Simulation summary

When CaTaNb2O6 (Cm) (on the lattice of BaTaNb2O6) is calculated with DFT-PBEsol, the density of states within about 0.2 eV of the Fermi level is 0.229 states/eV per atom.
We ran PBE+D3(BJ) on SrHg (Pm-3m) and found that its volume is 31 Å³/atom. As measured, it has a volume of 30.93 Å³/atom (diffraction).
When Hf₃MoN₄ (No. 44) (constrained to the Hf₃ZrN₄ lattice) is calculated with DFT (LDA), the calculated band gap is 0.0 eV.
We ran DFT (r2SCAN) on In3Al2Sb5 (Imm2) and found that its volume is 33 Å³/atom.
When a 2D slab of NiSBr (uniaxial ε = +3% along the shortest lattice translation) is calculated with DFT (LDA), the density of states within about 0.2 eV of the Fermi level is 0.652 states/eV per atom, the energy relative to the unstrained cell is 5.682 meV/atom and the uniaxial stress, positive in tension is 2.506 N/m.
We ran DFT-PBEsol on CuPt-ordered InGaAs₂ (No. 160) and found that its volume is 26 Å³/atom.
We ran DFT (r2SCAN) on HfZr3O8 (Pmmm) and found that its formation energy is -3.7 eV/atom.
We ran DFT-PBE on Ga8N5P3 (P3m1) and found that its lattice constant a is 3.465 Å, its lattice constant c is 22.89 Å, its density is 5.029 g/cm³, its mean distance to the nearest neighbour is 2.069 Å, its shortest distance from P to its first shell of neighbours is 2.250 Å and its longest distance from P to its first shell of neighbours is 2.403 Å.
We ran DFT-PBEsol on t-HfO₂ (biaxially strained by +1% in the (001) plane) and found that its energy relative to the unstrained cell is 3.838 meV/atom and its mean in-plane stress, positive in tension is 5.980 GPa.
We ran revPBE on K₂TaNbO₆ (No. 99) (biaxially strained by -1% in the (001) plane) and found that its hole mass (harmonic mean over directions) is 1.572 m_e.
When CoNi₂GeAl₂ (No. 99) (uniaxially strained by -2.4% along [110]) is calculated with PET-OMat-S (machine-learned potential), the energy relative to the unstrained cell is 3.297 meV/atom and the uniaxial stress, positive in tension is -3.568 GPa.
We ran PET-MAD-S 1.6 (machine-learned potential) on a 2D slab of Mo₂SeS₃ (uniaxial ε = +2.4% along the shortest lattice translation) and found that its energy relative to the unstrained cell is 6.031 meV/atom and its uniaxial stress, positive in tension is 2.649 N/m.